Task: estimate the DFT (LDA) result for RuCu8Al3 [P3m1].
Answer: E_form -0.17 eV per atom

Task: estimate the DFT (LDA) result for PtPdSi4 [R-3m] (remark: doubtful: it includes the strain energy of another functional's geometry).
Answer: E_form -0.36 eV per atom

Task: estimate the DFT (LDA) result for rutile MgF2 [P42/mnm] (remark: doubtful: it includes the strain energy of another functional's geometry).
Answer: E_form -3.82 eV per atom
When it is measured, the formation enthalpy is -1124.2 kJ/mol (298 K).

Task: estimate the hybrid DFT (HSE06) result for orthorhombic Ag2 Ga2 Se1 Te3 [Fmm2, #42] (remark: doubtful: it includes the strain energy of another functional's geometry).
Answer: E_form -0.41 eV per atom

Q: What does DFT-PBEsol give for MgSc3In2 [P4/mmm]?
A: The E_form is -0.36 eV per atom.

Task: estimate the DFT (r2SCAN) result for cubic Pd1 S1 Sn1 [P213, #198].
Answer: E_form -0.55 eV per atom

Task: estimate the hybrid DFT (HSE06) result for monoclinic Co2 Ni2 Pt1 [C2/m, #12] (remark: doubtful: it includes the strain energy of another functional's geometry).
Answer: E_form -0.18 eV per atom

Task: estimate the DFT-PBEsol result for orthorhombic Bi1 Ni1 [Cmcm, #63].
Answer: E_form 0.02 eV per atom
In the lab, Bi1 Ni1 (P63/mmc) shows a formation enthalpy of -7.41 kJ/mol (at 298 K, by solution calorimetry).

Task: estimate the revTPSS result for Si2S3O [C2].
Answer: E_form -1.15 eV per atom

Q: What does r2SCAN+SOC give for cubic Rh3 W1 [Pm-3m, #221] (remark: doubtful: it includes the strain energy of another functional's geometry)?
A: The E_form is -0.22 eV per atom.

Q: What does MS-B86bl give for monoclinic Al2 Ca3 Ge4 [C2/m, #12] (remark: doubtful: it includes the strain energy of another functional's geometry)?
A: The E_form is -0.48 eV per atom.

Q: What does MS-PBEl give for tetragonal Al1 Ir2 Mo1 [P4/mmm, #123] (remark: doubtful: it includes the strain energy of another functional's geometry)?
A: The E_form is -0.66 eV per atom.

Task: estimate the DFT (r2SCAN) result for Mg2Cd3STe4 [Cm].
Answer: E_form -0.83 eV per atom

Q: What does DFT-PBEsol give for tetragonal Au5 Ca1 La4 [P4/mmm, #123]?
A: The E_form is -0.74 eV per atom.

Task: estimate the DFT (r2SCAN) result for monoclinic Al1 As2 Ga2 N1 [Cm, #8].
Answer: E_form -0.46 eV per atom

Task: estimate the DFT (r2SCAN) result for TiTa5Al2C4 [P-3m1].
Answer: E_form -0.75 eV per atom

Q: What does hybrid DFT (HSE06) give for trigonal Ni3 Ti1 Zn2 [P-3m1, #164]?
A: The E_form is -0.32 eV per atom.

Q: What does DFT (r2SCAN) give for Hf2Ni2Au [P4/mbm]?
A: The E_form is -0.60 eV per atom.

Q: What does DFT (r2SCAN) give for orthorhombic Ca2 Cd1 O3 [Immm, #71]?
A: The E_form is -2.58 eV per atom.

Q: What does DFT-PBEsol give for rhombohedral Al2 Ba1 Pt1 [R3m, #160]?
A: The E_form is -0.69 eV per atom.

Task: estimate the rVV10 result for a sheet of YPSe4 [P-1] (1 layer).
Answer: E_form -0.72 eV per atom

Task: estimate the OFR2 result for monoclinic Se10 Sn2 Ta1 Ti2 [C2/m, #12] (remark: doubtful: it includes the strain energy of another functional's geometry).
Answer: E_form -0.79 eV per atom

Q: What does PET-OMAD-S (machine-learned potential) give for trigonal N4 Nb3 V1 [P3m1, #156]?
A: The E_form is -0.90 eV per atom.

Task: estimate the r2SCAN+D3(BJ) result for Mg2AlGaS5 [C2/m].
Answer: E_form -1.39 eV per atom